First-principles data

PBEsol gives Au7Ir (space group Fm-3m) a D_calc of 19.67 g/cm³, a mean distance to the closest neighbouring atom of 2.862 Å, a length of lattice vector a of 8.095 Å and an average distance from the Au site to its 12 nearest neighbors of 2.862 Å.
Experimentally, BTe3O3F15 (P63/m) has a volume of 15.40 Å³/atom (diffraction). HSE06+D3 gives BTe3O3F15 (space group P63/m) a volume per atom of 14.9 Å^3/atom.
LDA gives C6H18Cr2N12 (space group R-3) (P = 4 GPa) (remark: doubtful) a conduction-band effective mass of 3.77 m₀.
PBEsol predicts that Cu4PdU (space group F-43m) has a Hill shear modulus of 72.99 GPa, a VRH-averaged elastic modulus E of 192.0 GPa, an elastic constant C11 of 265.2 GPa, an elastic constant C12 of 127.1 GPa and an elastic constant C44 of 75.72 GPa.
HSE06 gives Na3SbF6 (space group R3) a heat of formation of -2.66 eV per atom.
LDA gives Fe2Ir4GaAl (space group P4/mmm) a polycrystalline longitudinal sound velocity of 5.089 km/s, a transverse wave speed cT in a polycrystalline solid of 2.519 km/s and a Debye temperature (elastic) of 357.7 K.
LDA gives Co3Mn4Pt (space group P4/mmm) (cell parameters taken from Mn4Co3Ni) a net magnetic moment μ of 1.97 μ_B/atom.
PBEsol gives HgPb2S2Se2Sn (space group Pm) a volume per atom of 25.4 Å^3/atom.
PBEsol+DMFT gives CrN5Ta3V (space group R3m) a maximum long-time d-shell magnetic moment in the paramagnetic phase of 2.460 μ_B and a largest instantaneous d-electron local moment of 2.786 μ_B.
LDA predicts that Ni3Fe (space group Pmmm) has a heat of formation of -0.03 eV per atom.
Measurements on Cs2SiF6 (Fm-3m) find a formation enthalpy of -2801 kJ/mol (298 K). SevenNet-l3i5 (machine-learned potential) gives cesium hexafluorosilicate (space group Fm-3m) a heat of formation of -3.20 eV per atom.
PBEsol+D3 predicts that Ba3OS2 (space group P-3m1) (P3m1 ordering, 17% unlike pairs) has a mh* (harmonic average over directions) of 0.682 m₀.
As measured, Si0.5Ge0.5 (diamond-type random alloy, Fd-3m) has a highest zone-centre phonon of 490 cm⁻¹ (film, 300 K, Raman scattering). PBEsol gives GeSi (space group P-6m2) ((10-10) in-plane biaxial strain of +1.5%, no out-of-plane cell relaxation) (remark: without LO-TO splitting) a highest optical phonon frequency at Γ of 442 1/cm.
PBEsol predicts that AgIn9Ni5 (space group P31m) has a volume per atom of 18.0 Å^3/atom.
r²SCAN+D3(BJ) predicts that HfNb2S8Ta (space group C2/m) (+2% biaxial strain parallel to (100)) has a length of lattice vector a of 13.11 Å, a cell parameter along the b axis of 3.498 Å, a lattice parameter c of 12.12 Å, a D_calc of 5.383 g/cm³, a mean distance to the closest neighbouring atom of 2.478 Å and a minimum first-shell coordination distance d_min of S of 2.431 Å.
PBEsol gives Al2Mo2TaW3 (space group C2) a volume per atom of 15.4 Å^3/atom.